C6H6N4S2 (P21/c): theory against experiment

Volume: calculated: r2SCAN+rVV10 10.37 Å³/atom | experiment: 10.74 Å³/atom (150 K, diffraction)